Calculated properties

Calculations on PbSnSeTe (P4/mmm) (+1.5% uniaxial strain along [001]) with DFT-LDA yield a mean atomic volume of 29.5 Å³ per atom.
With rigid-ion Morse (force field), we obtain for ScAlO3 (R32) a mean atomic volume of 10.1 Å³ per atom. Experimentally, ScAlO3 (Pnma) has a volume of 9.30 Å³/atom (283 K, diffraction).
Calculations on Bi2Te2Se (R-3m) with GFN1-xTB (tight binding) yield a mean atomic volume of 28.4 Å³ per atom.
With GGA-PBE, we obtain for TiNb (R-3m) a mean atomic volume of 18.0 Å³ per atom.
Calculations on cubic Na3PS4 (+3% uniaxial strain along [111]) with optB88-vdW yield a mean atomic volume of 21.2 Å³ per atom. In experiments on unstrained Na3PS4 (P-421c), the volume is 21.44 Å³/atom (300 K, diffraction).
Calculations on β-ZrNI (-1.5% biaxial strain in the (0001) plane) with PBE+D3(BJ) yield a mean atomic volume of 20.2 Å³ per atom.
With GGA-PBEsol, we obtain for tungsten sulfide (WS3) (P6/mmm) a mean atomic volume of 27.3 Å³ per atom.
With DFT-LDA, we obtain for Sn2Ge3Si7 (Cm) a mean atomic volume of 21.9 Å³ per atom.